| Formula | Symmetry | Case | Theory | Result | observed |
|---|---|---|---|---|---|
| ordered CaIn0.5Ga0.5N | #99 | - | PBEsol | formation energy per atom -0.71 eV/atom | - |
| Ca3WO6 (calcium tungsten oxide) | #14 | +1.2% biaxial strain parallel to (100) | PBEsol | mean atomic volume 12.9 A^3/atom | unstrained Ca3WO6 (P21/c): volume 12.91 Å³/atom (diffraction) |